Calculated properties

[hybrid DFT (HSE06)] ordered Ge₀.₁₂₅Si₀.₈₇₅ in Cmm2, at a pressure of 3 GPa: computed energy gap = 0.76 eV
[PBE0@PBE] ZnSiO3 in Ibam, +2% biaxial strain in the (100) plane: computed energy gap = 6.12 eV
[r²SCAN0] Ru4GeSi3 in R3, +3.6% biaxial strain in the (11-20) plane (remark: doubtful: the step to a band edge, which was taken from another method's bands, may not hold here): computed energy gap = 1.21 eV
[hybrid DFT (HSE06)] cubic perovskite CsPbF₃, -0.75% [001] uniaxial strain: computed energy gap = 3.66 eV
[GW (G0W0@PBE)] ordered Ga₀.₅Al₀.₅N in P3m1: computed energy gap = 4.14 eV
[HSEsol] In6WO12 in R-3: computed energy gap = 3.60 eV
[revTPSS] cubic perovskite PbHfO₃: computed energy gap = 2.43 eV; vs experiment: PbHfO3 (perovskite, Pbam): band gap 3.4 eV (optical measurement)
[RPBE] InAl2Sb3 in I-4m2: computed energy gap = 0.52 eV
[DFT (PBE)] cobalt ruthenium silicide (CoRu₃Si₈) in Pmmm, in the CoNi₃Si₈ lattice: computed energy gap = 0.00 eV
[HSE06@PBE] cesium thallium bismuth bromide (Cs₂TlBiBr₆) in Fm3̄m, -2.4% biaxial strain parallel to (001), zero out-of-plane strain: computed energy gap = 1.88 eV
[HSE06@PBE] BaFI in P4/nmm, in the BaFBr lattice: computed energy gap = 4.37 eV
[HSE06@PBE] Hf₃GeO₈ in P4̄m2, in the Hf₃ZrO₈ lattice: computed energy gap = 2.11 eV